DFT results

formula  symmetry  case  functional  remark  computed lowest direct band-gap energy E_dir [eV]  experiment
GaAlPSb  R3m  +1.5% (10-10) biaxial strain  DFT (PBEsol)  doubtful: the gap is so narrow that the bands may be crossed or inverted  0.232  -
In2AlGaSe2Te2  -  freestanding sheet  HSE06+D3(BJ)  -  1.996  -
Ag2PbSnSe4  I-4  -  DFT (PBE)  -  1.067  -
3R-MoSe2  R3m  +1.5% biaxial strain in the (0001) plane, other dimensions held  PBE+D3(BJ)  -  1.396  unstrained MoSe2 (2H, P63/mmc): smallest direct gap 1.69 eV (single crystal, 77 K, A exciton series limit, E perpendicular to c, exciton absorption series)
Ba2SnTiO6  Amm2  -  B3LYP  -  4.130  -
GaAlAs2  P3m1  at 2 GPa  MS2  -  1.386  -
TiSiC2  P3m1  (0001) plane strained biaxially by +1.5%, remaining dimensions unchanged  r2SCAN+rVV10  -  1.249  -
MgSiO3  C2/m  +3% biaxial strain in the (100) plane  r2SCAN meta-GGA  -  5.434  unstrained MgSiO3 (enstatite, Pbca): band gap 8.8 eV (300 K, normal-incidence specular reflectance)
diamond cubic Si  Fd-3m  -  DFT-LDA  -  2.528  smallest direct gap 3.4 eV (298 K, at Γ)
Ag6GaAlF12  R-3m  -  HSE06@PBE  -  2.519  -
Ba2ScTaO6  Pmm2  +1.5% uniaxial deformation along [100]  rSCAN  -  1.819  unstrained Ba2ScTaO6 (Fm-3m): band gap 4.66 eV (powder, diffuse reflectance)
YScTa2O8  P2  +1.5% biaxial strain in the (001) plane  HSEsol  -  5.723  -
InGa3Se3S  P3m1  4.5 GPa  HSE06@PBE  -  1.464  -
GaAlN2  P3m1  -  GW (G0W0@PBE)  -  3.858  -
sulphur  P3121  -  GW (G0W0@PBE)  -  3.350  -
CuBiS2  Pnma  +3% uniaxial deformation along [100]  HSE06 hybrid DFT  -  1.287  unstrained CuBiS2 (Pnma): band gap 1.65 eV (approximate value)
GeSiO4  C2  +1.6% (001) biaxial strain  DFT-LDA  -  4.342  -
indium(III) phosphate  P3121  using the InAsO4 cell parameters  vdW-DF-cx  -  3.257  -
CdHgZn2Te4  P3m1  -  DFT-LDA  -  0.325  -
Pb2Hg2S3Se  P3m1  -  DFT (PBE)  -  0.343  -
Sn2SSe3  P-3m1  P-3m1 ordering, 25% unlike pairs  DFT-LDA  -  0.762  -
HfO2  P42/nmc  -1.5% uniaxial strain along [100]  HSE06@PBE  -  6.454  unstrained HfO2 (monoclinic, P21/c): smallest direct gap 5.61 eV (powder, 300 K, diffuse reflectance)
SnSiC2  P-4m2  -  GW (G0W0@LDA)  -  2.665  -
Cu2InGaO4  C2/m  7.5 GPa  AM05  -  0.971  -